DFT results

Be2 Mg1 N2 (P-3m1) / HSE06@PBE / computed smallest direct gap 6.536 eV
Lu1 Ni5 (P6/mmm) / DFT-r2SCAN / net moment 0.32 μB/atom
Hg6Se3TeS2 (P2) / DFT-r2SCAN / hole mass (harmonic mean over directions) 0.858 m_e
ruthenium / GFN1-xTB (tight binding) / lowest optical phonon at the zone centre (negative if imaginary) 158.0 cm⁻¹
Mo1 Si6 Ta1 V1 (P2), +2.4% biaxial strain parallel to (001) / DFT-PBE / density of states within about 0.2 eV of the Fermi level 0.456 states/eV per atom / energy relative to the unstrained cell 20.79 meV/atom / mean in-plane stress, positive in tension 9.709 GPa
Ba2TiSnO6 (Fm-3m) / DFT-PBEsol / volume 13.4 Å³/atom
La3 Si2 (P4/mbm), pressure: 4 GPa / r2SCAN+D4 / density of states within about 0.2 eV of the Fermi level 0.993 states/eV per atom
Al1 In1 Sb2 (Pmn2₁), -1.5% biaxial strain parallel to (100) / SevenNet-l3i5 (machine-learned potential) / volume 32.6 Å³/atom
ScBP2 (C2/m) / PET-MAD-S 1.6 (machine-learned potential) / lowest optical phonon at the zone centre (negative if imaginary) 169.9 cm⁻¹
In6GaAlN8 (P3m1), -4.5% uniaxial strain along [0001], other dimensions held / HSE06@PBE / computed band gap 1.56 eV
Ge4 S1 Se2 Te1 (Pm), +0.75% uniaxial strain parallel to [100] / DFT (LDA) / volume 22.5 Å³/atom
WSeTe (P-3m1), +1% biaxial strain in the (0001) plane / SevenNet-0+D3(BJ) (machine-learned potential) / lowest optical phonon at the zone centre (negative if imaginary) 16.70 cm⁻¹
Ge3 Mo1 Si5 W3 (P4mm) / DFT-r2SCAN / density of states within about 0.4 eV of the Fermi level 0.127 states/eV per atom
Ni7AuIn4 (P-6m2), at 8 GPa / DFT-PBEsol / lattice constant a 4.263 Å / lattice constant c 10.34 Å / density 10.89 g/cm³ / mean distance to the nearest neighbour 2.481 Å / shortest distance from Ni to its first shell of neighbours 2.461 Å / longest distance from Ni to its first shell of neighbours 2.824 Å
cobalt aluminide (Pmm2), -1.5% uniaxial strain parallel to [001] / DFT-PBE / volume 12.2 Å³/atom
Mo1 Ta1 W2 (P2/m), -2% uniaxial strain parallel to [010] / WC / computed band gap 0.00 eV
Ag2 Cu1 Ni3 Sn2 (Pmm2), +3% biaxial strain parallel to (001) / MACE-MPA-0 (machine-learned potential) (remark: doubtful: it relaxed to a cell whose proportions differ from the given one's by over 8%) / energy relative to the unstrained cell 1.592 meV/atom / mean in-plane stress, positive in tension 0.506 GPa
Hf1 O6 Sr2 Ti1 (Pmm2), +0.75% uniaxial strain parallel to [100] / DFT-PBEsol / mean electron mass 1.37 m_e
Au1 Ga1 Se2 (P3m1) / MACE-MPA-0 (machine-learned potential) / energy of formation -0.26 eV/atom
Si4 Ti1 V2 Zr1 (Pmmm) / optB88-vdW / density of states within about 0.2 eV of the Fermi level 0.577 states/eV per atom
Ga3Sb2As (P3m1) / DFT-r2SCAN / density of states within about 0.2 eV of the Fermi level 0.016 states/eV per atom
strontium titanate (P4mm), +0.8% biaxial strain parallel to (001) / DFT-PBEsol / energy relative to the unstrained cell 1.725 meV/atom / mean in-plane stress, positive in tension 2.840 GPa
Al6 B1 Ga1 P8 (P-42m) / DFT-PBE / volume 19.6 Å³/atom
Mn2 O6 Ti1 Zr1 (R3), +1.5% [1-100] uniaxial strain, lateral dimensions fixed / PET-OMat-S (machine-learned potential) / energy relative to the unstrained cell 2.230 meV/atom / uniaxial stress, positive in tension 3.912 GPa
Mo1 Nb1 O5 (I4mm) / optB88-vdW / volume 18.5 Å³/atom
palladium diphosphide (C2/c), +1% biaxial strain parallel to (001) / DFT-PBEsol (remark: doubtful: the gap is so narrow that the bands may be inverted) / hole mass (harmonic mean over directions) 0.797 m_e
La3InSi (Pm-3m) / DFT-PBEsol / density of states within about 0.2 eV of the Fermi level 1.103 states/eV per atom / shear modulus (Hill average) 22.70 GPa / Young's modulus (Hill average) 57.44 GPa / elastic constant C11 99.75 GPa / elastic constant C12 11.30 GPa / elastic constant C44 14.02 GPa
gallium nitride / PET-MAD-S 1.6+D3(BJ) (machine-learned potential) / energy of formation -0.73 eV/atom; vs experiment: formation enthalpy = -160 kJ/mol, or -0.85 eV/atom
Nb1 Pt1 Ru5 Ta1 (Pmm2), -2% biaxial strain parallel to (001) / DFT-PBE / density of states within about 0.2 eV of the Fermi level 0.997 states/eV per atom / energy relative to the unstrained cell 16.75 meV/atom / mean in-plane stress, positive in tension -8.517 GPa
La1 Mn1 Zn2 (P4/mmm), magnetic moments reversed on every other (001) plane / DFT-PBEsol / density of states within about 0.4 eV of the Fermi level 0.787 states/eV per atom / largest spin moment on one atom 3.391 μB / energy relative to the ferromagnetic start 10.61 meV per Mn atom
t-selenium, -1.6% biaxial strain parallel to (0001) / PET-MAD-S 1.6+D3(BJ) (machine-learned potential) (remark: doubtful: it relaxed to a cell whose proportions differ from the given one's by over 8%; without LO-TO splitting) / top optical phonon 216 cm-1; vs experiment: unstrained Se (P3221): highest zone-centre phonon = 237 cm⁻¹ (Raman-active A1 mode)
AuCu3-type YSn3 (Pm-3m), -3.6% uniaxial strain along [111], other dimensions held / optB88-vdW / lowest optical phonon at the zone centre (negative if imaginary) 70.68 cm⁻¹